Computed values

tetragonal Ag$_5$Co (P4/mmm); EAM (force field); lowest optical phonon frequency at Γ (imaginary shown as negative): 58.53 1/cm
LiCu4S4 (P-3m1); PET-OMat-S (machine-learned potential); volume: 16.1 Å3/atom
monoclinic Al$_2$NiS$_4$ (C2/m); PBEsol; Θ$_D$ (elastic): 461.5 K
trigonal Ta$_2$SiSeTe (P3m1), -2% uniaxial strain along [1-100]; LDA; electronic density of states near the Fermi level (within about 0.2 eV): 0.269 states/eV per atom
TlAlPAs (Cm); r2SCAN; ρ$_{calc}$: 5.619 g/cm3; mean NN distance: 2.449 Å; unit-cell edge length a: 13.69 Å; b lattice parameter: 4.128 Å; c: 7.160 Å; lattice parameter β (conventional cell): 99.87 °
β-manganese monoboride, +0.75% uniaxial strain along [010]; r2SCAN; magnetization M: 1.01 Bohr magnetons per atom; vs experiment: unstrained MnB (Pnma): saturation moment per atom = 0.9182 μB (powder, magnetometry)
triclinic K$_2$Sb$_2$SSe$_3$ (P1), at 2 GPa; r2SCAN; hole effective mass m$_h$* harmonically averaged over directions: 0.576 m_0
orthorhombic Au$_2$Mo (Immm); RPA@r²SCAN; E$_{form}$: 0.32 eV/atom
Na3SbO4 (I-43m); HSE06; calculated minimum direct band gap: 4.018 eV
monoclinic OsMnSi$_2$ (P2$_1$); PBEsol; unit-cell edge length a: 4.601 Å; b lattice parameter: 4.635 Å; c: 4.602 Å; ρ$_{calc}$: 10.20 g/cm3; mean NN distance: 2.322 Å; lattice parameter β (conventional cell): 90.18 °
UIrAl (P-62m); PBEsol; magnetization M: 0.55 Bohr magnetons per atom; vs experiment: saturation moment per atom = 0.32 μB (magnetization)
HMnOCl (Cmc21); r2SCAN; unit-cell edge length a: 3.489 Å; b lattice parameter: 6.028 Å; c: 10.27 Å; ρ$_{calc}$: 3.304 g/cm3; mean NN distance: 1.677 Å
orthorhombic Mg$_2$Ba$_2$SiGe (Pmc2$_1$); HSE06; strong-absorption onset (α = 10 μm⁻¹): 1.252 eV; reflectance (589 nm): 48.01 %; index of refraction n for 589 nm light: 4.042; extinction coefficient k at 589 nm: 2.383; index of refraction n for 193 nm light: 0.738; extinction coefficient k at 193 nm: 1.809
ScGe2 (Cmcm), -1.6% biaxial strain in the (001) plane; PET-OMAD-S (machine-learned potential); volume: 17.4 Å3/atom
trigonal Hf$_3$S$_4$SeTe (P3m1); HSE06+D3(BJ); electronic density of states near the Fermi level (within about 0.2 eV): 0.155 states/eV per atom
cubic Fe$_3$CrTe$_4$ (P$\bar{4}$3m); MACE-MPA-0 (machine-learned potential); v$_L$ (polycrystal): 2.114 km/s; speed of sound (shear waves, polycrystal): 1.448 km/s; Θ$_D$ (elastic): 162.1 K
rhombohedral MnCd$_3$Te$_4$ (R3m), spins ferromagnetic; PBEsol; maximum site-projected spin moment: 4.255 μ_B
CdZr2Mo (P4/mmm); WC; electronic density of states near the Fermi level (within about 0.2 eV): 0.871 states/eV per atom
Pt2Si3 (P63/mmc), +1% uniaxial strain along [11-20]; r2SCAN (remark: doubtful: two programs disagree under PBEsol); index of refraction n for 193 nm light: 1.999
monoclinic ZnAsP (C2); HSE06 (remark: doubtful); electronic density of states near the Fermi level (within about 0.2 eV): 0.151 states/eV per atom
tetragonal yttrium oxytelluride (Y$_2$O$_2$Te) (I4/mmm), -1% biaxial strain in the (110) plane; PBEsol; lowest optical phonon frequency at Γ (imaginary shown as negative): 72.95 1/cm; average ε$_∞$: 7.240; zero-frequency electronic refractive index (directional average): 2.691
tetragonal Bi$_2$Fe (I4/mcm), spins 90° spiral; LDA (remark: doubtful); total energy with respect to the ferromagnetically initialised state: 115.8 meV per Fe atom
monoclinic NbHf$_2$TiO$_8$ (Cm), +2.4% uniaxial strain along [001]; r2SCAN; unit-cell edge length a: 10.77 Å; b lattice parameter: 3.922 Å; c: 8.066 Å; ρ$_{calc}$: 6.564 g/cm3; mean NN distance: 2.011 Å; shortest center-to-vertex distance in the Nb coordination polyhedron: 1.994 Å
monoclinic Co$_6$IrCu$_2$Ru$_6$ (Cm); PBEsol (remark: not the ground state); volume: 12.1 Å3/atom
cubic AlScBr$_6$ (Fm$\bar{3}$m); PET-MAD-S 1.6+D3(BJ) (machine-learned potential); E$_{form}$: -1.55 eV/atom
orthorhombic V$_2$NbGe$_2$Si$_4$ (Fmm2); PBEsol; calculated E$_{gap}$: 0.00 eV
rhombohedral TaSnTiS$_6$ (R3); HSE06+D3(BJ); volume: 19.9 Å3/atom
cubic strontium nitride hydride (Sr$_2$NH) (Fd$\bar{3}$m); r2SCAN; E$_{form}$: -0.78 eV/atom
monoclinic HfLi$_2$K$_2$S$_4$ (C2/m); HSE06; shortest center-to-vertex distance in the S coordination polyhedron: 2.340 Å; longest S–X distance (X = first-shell neighbor): 2.605 Å
monoclinic HgCd$_2$C$_3$N$_6$ (C2/m); GLLB-SC; calculated minimum direct band gap: 2.666 eV
Ta2MnAu9 (P4/mmm); r2SCAN (remark: doubtful); incompressibility: 157 GPa
tetragonal potassium uranate (K$_2$UO$_4$) (I4/mmm), +2% biaxial strain in the (100) plane; r2SCAN (remark: without LO-TO splitting); highest optical phonon frequency at Γ: 679 1/cm